Calculated properties

We ran DFT-PBEsol on tetragonal CsAuCl3 perovskite [I4/mmm] (+0.8% uniaxial strain along [001]) and found that its volume is 29.2 Å³/atom. Measurements on unstrained CsAuCl3 (I4/mmm) find a volume of 30.49 Å³/atom (diffraction). We ran DFT (LDA) on BaNi2As2 [C2/m] (+1% biaxial strain in the (001) plane) and found that its density of states within about 0.2 eV of the Fermi level is 0.763 states/eV per atom. We ran DFT-r2SCAN on ordered Sn0.125Si0.375Ge0.5 [Pmm2] (remark: without LO-TO splitting) and found that its highest zone-center phonon is 408 cm-1. When FeNiB2 [P2_1/m] (+0.75% uniaxial strain along [100]) is calculated with DFT-PBEsol, the lattice constant a is 3.951 Å, the lattice constant b is 3.013 Å, the lattice constant c is 5.174 Å, the density is 7.346 g/cm³, the mean distance to the nearest neighbour is 1.944 Å and the shortest distance from Fe to its first shell of neighbours is 2.070 Å. When RbGaCuP2 [P-4m2] is calculated with PET-MAD-S 1.6 (machine-learned potential) (remark: without LO-TO splitting), the highest zone-center phonon is 321 cm-1. We ran DFT-PBEsol on InNaO [P4/mmm] (+1% biaxial strain in the (001) plane) and found that its strain normal to the (001) plane is -0.192 %. We ran rigid-ion Morse (force field) on ordered Mg0.6Zn0.4O [R-3m] (-3% uniaxial strain along [0001]) and found that its volume is 9.2 Å³/atom. We ran r2SCAN+rVV10 on SrCaZr2O6 [Cmmm] and found that its lowest optical phonon at the zone centre (negative if imaginary) is -110.6 cm⁻¹. We ran DFT-PBEsol on CdGa2Se4 [I-4] (on the lattice of CdGa2S4) and found that its shear modulus (Hill average) is 22.31 GPa, its Young's modulus (Hill average) is 60.46 GPa, its elastic constant C11 is 92.13 GPa, its elastic constant C12 is 48.03 GPa and its elastic constant C13 is 66.15 GPa. We ran PET-OMat-S (machine-learned potential) on Pt2Ni3Ge2Si3 [P3m1] (at 6 GPa) and found that its volume is 14.8 Å³/atom. When Sc5In2N7 [C2/m] (C2/m order with 33% unlike pairs) is calculated with RPBE (remark: doubtful: it includes the strain energy of another functional's geometry), the formation energy is -1.07 eV/atom. When ordered Sn0.875Si0.125 [P3m1] (+1.5% biaxial strain in the (10-10) plane) is calculated with DFT-r2SCAN, the lattice constant c is 15.12 Å, the density is 5.251 g/cm³, the mean distance to the nearest neighbour is 2.758 Å, the shortest distance from Sn to its first shell of neighbours is 2.627 Å, the longest distance from Sn to its first shell of neighbours is 2.895 Å and the strain normal to the (10-10) plane is -0.842 %. When W3CrO12 [R-3] is calculated with PET-OMAD-S (machine-learned potential), the elastic constant C44 is 55.43 GPa, the Poisson's ratio (Hill average) is -0.036, the longitudinal speed of sound in a polycrystal is 4.119 km/s, the transverse speed of sound in a polycrystal is 2.963 km/s and the elastic Debye temperature is 410.2 K. We ran DFT-PBE on YZr2Ni3Al3 [Amm2] and found that its lattice constant a is 3.542 Å, its lattice constant b is 12.16 Å, its lattice constant c is 7.011 Å, its density is 5.813 g/cm³ and its mean distance to the nearest neighbour is 2.582 Å. We ran PET-OMat-S (machine-learned potential) on Li2CdSiS4 [I-4] (-2% uniaxial strain along [001]) and found that its volume is 21.2 Å³/atom. When B1 LiF (+1% biaxial strain in the (001) plane) is calculated with PET-OMAD-S (machine-learned potential), the energy relative to the unstrained cell is 0.710 meV/atom and the mean in-plane stress, positive in tension is 1.353 GPa.